## hexagonal SnZnTi$_6$ in No. 187, (11$\bar{2}$0) in-plane biaxial strain of -1%
PET-OMAD-S (machine-learned potential) results
V/N: 16.5 Å³ per atom

## orthorhombic B$_3$Al$_2$P$_3$As$_2$ in No. 44
PET-MAD-S 1.6 (machine-learned potential) results
bulk modulus B: 109 GPa

## tetragonal lead metastannate (PbSnO$_3$) in No. 87
MS2 results
remark: doubtful: it includes the strain energy of another functional's geometry
formation energy from the elements: -1.52 eV atom⁻¹

## monoclinic SbB$_7$N$_8$ in No. 8, [010] axis strained uniaxially by +1.5%
PBE+D3(BJ) results
remark: doubtful: the k-mesh, or the interpolation on it, may be too coarse
DOS within ~0.4 eV of E$_F$: 0.043 states/eV per atom
strain energy: 2.546 meV per atom
axial stress under uniaxial loading (tensile positive): 4.000 GPa

## SrRuO3 in I4/mcm
GGA-PBEsol results
V/N: 11.9 Å³ per atom
lab value: SrRuO3 (Pnma): volume = 12.08 Å³/atom (diffraction)

## tetragonal SnSi$_4$Ge$_5$ in No. 119, (001) in-plane biaxial strain of +1.5%
HSE06 hybrid DFT results
calculated E$_g$^dir: 0.764 eV

## MoSeTe, sheet
GGA-PBE results
lowest q = 0 optical phonon frequency ν$_{opt}$ (minus sign if imaginary): 133.4 cm^-1

## anhydrous sodium sulfate-V, (001) in-plane biaxial strain of +4.5%
PET-OMAD-S (machine-learned potential) results
strain energy: 11.25 meV per atom
mean in-plane stress σ$_∥$ (positive = tensile): 2.649 GPa

## rhombohedral AlSc$_2$Y$_2$N$_5$ in No. 160
MACE-MPA-0 (machine-learned potential) results
V/N: 12.2 Å³ per atom

## MgNi2Ga in Fm-3m
GGA-PBEsol results
bulk modulus B: 138 GPa

## orthorhombic GaPtMn$_2$ in No. 47
GGA-PBEsol results
distance from Mn to its farthest first-shell neighbor: 2.748 Å

## orthorhombic RuCo in No. 25
GGA-PBEsol results
formation energy from the elements: 0.14 eV atom⁻¹

## fcc metallic lithium
r2SCAN meta-GGA results
V/N: 21.0 Å³ per atom
lab value: volume = 21.35 Å³/atom (diffraction)

## SrHfMn2Ga10 in Pmmm
MACE-MPA-0 (machine-learned potential) results
remark: without LO-TO splitting
highest-frequency Γ mode without LO–TO splitting: 235 cm^-1

## hexagonal lithium carbonate (Li$_2$CO$_3$) in No. 194
HSE06@PBE results
calculated band gap: 5.87 eV
lab value: Li2CO3 (C2/c): optical gap = 7.5 eV (roughly, between 7.1 and 7.6 eV by the onset's assumed shape, at 295 K, by reflection electron energy loss spectroscopy)

## FeGa2S4, sheet
rSCAN results
remark: not the ground state
max. atomic spin moment m$_s$: 3.399 μ_B

## δ′-niobium mononitride in No. 194
GGA-PBE results
lowest q = 0 optical phonon frequency ν$_{opt}$ (minus sign if imaginary): 172.8 cm^-1

## tetragonal SnPb$_3$STe$_3$ in No. 123
r2SCAN meta-GGA results
remark: doubtful: it includes the strain energy of another functional's geometry
formation energy from the elements: -0.45 eV atom⁻¹

## orthorhombic Ti$_2$CaSrO$_6$ in No. 63, (001) in-plane biaxial strain of +2%
GGA-PBE results
remark: doubtful
hole effective mass m$_h$* harmonically averaged over directions: 1.864 m0

## rhombohedral In$_2$PI in No. 160, at a pressure of 2 GPa
PBE+D3 results
hole effective mass m$_h$* harmonically averaged over directions: 0.383 m0

## orthorhombic NbTiSi$_4$ in No. 22
GGA-PBE results
DOS within ~0.2 eV of E$_F$: 0.253 states/eV per atom

## trigonal Al$_2$NAs in No. 156
DFT-LDA results
formation energy from the elements: -0.69 eV atom⁻¹

## cubic titanium dibromide (TiBr$_2$) in No. 225
DFT-LDA results
calculated band gap: 0.45 eV

## Pb2MgS2Se in P-3m1
HSE06@PBE results
calculated E$_g$^dir: 1.226 eV